Simulation summary

According to a hybrid's calculation of manganese's light (HSE06 ΔSCF on r2SCAN+U's structure, scaled to measurement), perovskite potassium trifluoromagnesate has an emission energy Eem of Mn²⁺ of 2.104 eV. According to r2SCAN+rVV10, v_Te⁰ in Bi₃SbTe₆ in R3m, No. 160 has a M_tot(with vacancy) − M_tot(pristine) of 0.00 μ_B. At the r2SCAN level, the (201) surface of Sr3MgAu3 in C2/m shows a WF of 2.54 eV. According to r2SCAN+U, SnTi₃O₈ in Immm, No. 71 has a net spin moment of 0.00 μB per atom. At the r2SCAN+rVV10 level, the (010) face of columbite-type calcium metaniobate shows an E_vac − E_VBM of 7.65 eV. At the r2SCAN level, the (102) surface of Hf3OsCu2 in P4/mmm shows a WF of 3.93 eV. At the r2SCAN+rVV10 level, Cs2HgSnTe4 in I-42m shows an elastic shear modulus of 10 GPa and a Young's modulus of 26 GPa. According to HSEsol, CdZn15Be16Te32 in I-4m2 has a net spin moment of 0.00 μB per atom. According to r2SCAN, NiRb₂As₂ in Cmcm, No. 63 has a density of 4.34 g/cc, a decomposition energy (negative if stable) of -27 meV/atom and a cohesive energy Ec of 2.90 eV atom⁻¹. According to r2SCAN+rVV10, Sr₃Si₂As₄ in C2/c, No. 15 has a density of 4.27 g/cc, a decomposition energy (negative if stable) of -55 meV/atom and a cohesive energy Ec of 4.08 eV atom⁻¹. At the RPBE level, the (101) face of Ru₂PrB in Pnma, No. 62 shows a N adsorption energy (RPBE) of -1.35 eV. According to r2SCAN+rVV10, the (10-13) surface of 2H-MoSeS in P63mc (remark: may be polar) has a specific surface energy of 1.20 J/m². At the HSE06 level, Cr₄Al₃Mg₄SbS₁₆ in P2/m, No. 10 shows a cell volume per atom of 19.4 Å³ per atom. At the r2SCAN level, Nb₃Ta₂O₁₂ in Pbcn, No. 60 shows a density of 4.46 g/cc, a decomposition energy (negative if stable) of 98 meV/atom, a cohesive energy Ec of 6.94 eV atom⁻¹ and a total DOS at the Fermi energy of 0.32 per eV per atom. At the r2SCAN level, Cu4O(AsO4)2 in P21/c shows an enthalpy of formation of -1.00 eV atom⁻¹. According to r2SCAN, Y₆N₅ in C2/m, No. 12 has a B0 of 138 GPa. At the r2SCAN+rVV10 level, rock-salt mercury(II) telluride in Fm-3m, No. 225 shows a density of 9.87 g/cc, a decomposition energy (negative if stable) of 94 meV/atom, a cohesive energy Ec of 1.69 eV atom⁻¹ and a total DOS at the Fermi energy of 0.60 per eV per atom. As measured, HgTe (F-43m) has a cohesive energy of 295 kJ/mol (heats of formation). As measured, HgTe (zincblende, F-43m) has a density of 8.07 g/cm³. According to r2SCAN, the (0001) face of Fe₂Mn₃Ge₃ in P6₃/mcm, No. 193 has a ΔE_O* (r2SCAN) of -0.487 eV. According to r2SCAN, the (110) face of Ti₁₆C₅N₃ in Cm, No. 8 has a specific surface energy of 2.37 J/m². At the r2SCAN+U level, huntite-type HoFe₃B₄O₁₂ in R32, No. 155 shows a density of 4.74 g/cc and a decomposition energy (negative if stable) of 22 meV/atom. According to HSE06, Pb₃GeO₅ in P2₁, No. 4 has a calculated minimum direct band gap of 3.31 eV. According to r2SCAN+rVV10, the (001) face of ordered Sc₂Te₂.₅Se₀.₅ in C2/m, No. 12 has a specific surface energy of 0.45 J/m². According to HSE06, IrS4 in C2/m has a calculated band gap Eg of 2.12 eV. At the r2SCAN level, the (311) surface of La5Ru2 in C2/c shows a specific surface energy of 0.77 J/m². According to an optimally tuned hybrid with spin-orbit coupling, Zn₂SrO₃ in Immm, No. 71 has a calculated band gap Eg of 3.71 eV. According to r2SCAN+rVV10, Sr3(AsO4)2 in R-3m has an enthalpy of formation of -2.58 eV atom⁻¹. In experiments on Sr3(AsO4)2 (R-3m), the formation enthalpy is -3317.1 kJ/mol (298 K). At the HSE06 level, AlCdCuTe₃ in Cm, No. 8 shows an enthalpy of formation of -0.52 eV atom⁻¹. According to r2SCAN, MnTaHf in Imma, No. 74 has an elastic shear modulus of 64 GPa and a Young's modulus of 164 GPa. According to DD-RSH-CAM, wurtzite CdS in P63mc (atoms: as cut) has a calculated band gap energy Eg from DD-RSH-CAM of 2.87 eV. In experiments on CdS (P63mc), the band gap is 2.42 eV (wurtzite, at Γ). According to r2SCAN, IrTaTi₄ in P4/mmm, No. 123 has a net spin moment of 0.00 μB per atom. At the r2SCANh level, Bi₂Mg₂Ba in P-3m1, No. 164 shows a cell volume per atom of 34.2 Å³ per atom. In experiments on it, the volume is 33.63 Å³/atom (diffraction). At the DD-RSH-CAM with spin-orbit coupling level, CdSb2S4 in C2/m shows a calculated band gap Eg of 2.09 eV.